Computed values

When AuNi2 (I4/mmm) is calculated with EAM (force field), the volume per atom is 13.0 Å^3/atom.
When Cd2ZnTe3 (Imm2) (biaxial ε∥ = -3%, (010) plane) is calculated with DFT (LDA), the volume per atom is 30.3 Å^3/atom.
We ran DFT (PBEsol) on delta-ZrH2 (Fm-3m) and found that its volume per atom is 9.0 Å^3/atom. As measured, ZrH2 (I4/mmm) has a volume of 9.13 Å³/atom (diffraction).
When NbMoSe3Te (P3m1) (-1% biaxial strain in the (0001) plane) is calculated with r²SCAN+D3(BJ), the volume per atom is 22.1 Å^3/atom.